Crystal, Symmetry, System, Theory, Remark, Result, expt.
orthorhombic cobalt disilicide (CoSi2), Pnnm, -, GGA-PBEsol, -, atomic volume 13.1 Å^3/atom, CoSi2 (Fm-3m): volume 12.87 Å³/atom (diffraction)
Y4ScP5, I4/m, -, r²SCAN, -, unit-cell edge length a 8.874 Å; c-axis lattice parameter 5.625 Å; ρ 4.164 g/cc; mean nearest-neighbor separation 2.766 Å, -
Ni8N, Fm-3m, no spin, vdW-DF-cx, -, calculated energy band gap 0.00 eV, -
MgZnIn4Se8, R3m, -, r²SCAN, -, CBM effective mass 0.07 mₑ, -
Ti2Si2MoC5, P3m1, P3m1 order with 0% unlike pairs, r²SCAN, -, calculated energy band gap 0.00 eV, -
Fe2Al3Sn, Fd-3m, -, GGA-PBEsol, without LO-TO splitting, highest optical phonon frequency at Γ 377 cm-1, -
hexagonal gallium sesquisulfide, -, -, GGA-PBEsol, -, atomic volume 21.6 Å^3/atom, "Ga2S3 (Cc): volume 21.34 Å³/atom (294 K, diffraction)"
tetragonal MoRh3Al2, P4/mmm, +0.75% uniaxial strain along [001], LDA, "doubtful: the average over energy may be far from the value at the Fermi level itself, and can even change the other way", "near-Fermi-level density of states (DOS, window half-width ≈ 0.2 eV) 0.415 states/eV per atom", -
Hf2TlC MAX phase, -, -3% uniaxial strain along [0001], r²SCAN, -, atomic volume 17.3 Å^3/atom, -
tetragonal LuHgSn2, P4/nmm, -, r2SCAN+rVV10+SOC, -, "near-Fermi-level density of states (DOS, window half-width ≈ 0.2 eV) 0.421 states/eV per atom", -
Co2NiIr2Al5, P1, P1 order, HSE06, "doubtful: a missing or small moment may come from starting with too little spin, or none", "near-Fermi-level density of states (DOS, window half-width ≈ 0.4 eV) 0.255 states/eV per atom", -
rock-salt scandium monoselenide, -, -, r²SCAN, -, "near-Fermi-level density of states (DOS, window half-width ≈ 0.2 eV) 0.612 states/eV per atom; Fermi-surface average of v_F 6.585 10⁵ m/s", -
cubic NaBaTiBiO6, F-43m, -1% biaxial strain in the (001) plane, GGA-PBEsol, doubtful, hole eff. mass (directional harmonic avg.) 1.262 mₑ, -
tetragonal SrCu2O2, I41/amd, -1% biaxial strain in the (100) plane, HSE06, -, calculated energy band gap 3.23 eV, unstrained SrCu2O2 (I41/amd): band gap 3.3 eV (298 K)
monoclinic Ba4PbSeI2, P2/m, -1.5% biaxial strain in the (001) plane, r²SCAN, -, atomic volume 43.8 Å^3/atom, -
rhombohedral Mg2CoZn3, R-3m, -, HSE06, -, "near-Fermi-level density of states (DOS, window half-width ≈ 0.2 eV) 0.429 states/eV per atom; G_Hill 53.83 GPa; Hill Young's modulus E_H 134.1 GPa; elastic constant C11 151.6 GPa; elastic constant C12 58.86 GPa; elastic constant C13 45.56 GPa", -
tetragonal Ca2RhO4, I4/mmm, -, r2SCAN+SOC, -, net magnetization 0.14 μB per atom, -
tetragonal Ta4Rh, I4/m, "+3% biaxial strain in the (001) plane, other dimensions held", PET-MAD-S 1.6 (machine-learned potential), -, strain energy 36.01 meV per atom; average in-plane stress (σ_xx + σ_yy)/2 (tensile > 0) 10.71 GPa, -
tetragonal VSnO4, I41md, spins parallel, optPBE-vdW, -, net magnetization 0.17 μB per atom, -
monoclinic MnZnF4, C2/c, -, GGA-PBEsol, -, net magnetization 0.83 μB per atom, -
cubic Co3Si, Pm-3m, -, GGA-PBEsol, -, elastic constant C12 206.0 GPa; elastic constant C44 182.4 GPa; maximum spin magnetic moment on a single atom 0.371 Bohr magnetons; Poisson's ratio (Hill) 0.281, -
trigonal TiPt2S3Se3, P3m1, +1.6% biaxial strain in the (0001) plane, HSEsol, -, calculated energy band gap 0.71 eV, -
tetragonal Sr2TaO4, I4/mmm, +1.5% uniaxial strain along [100], r²SCAN, -, c-axis lattice parameter 12.61 Å; ρ 6.749 g/cc; mean nearest-neighbor separation 2.142 Å; minimum first-shell distance around O 2.007 Å; maximum first-shell bond length around oxygen 2.045 Å; mean lateral strain ε_lat -0.290 %, -
triclinic C2H18CdN2O12S2, P-1, +0.8% biaxial strain in the (001) plane, r2SCAN+D3(BJ), -, CBM effective mass 0.82 mₑ, -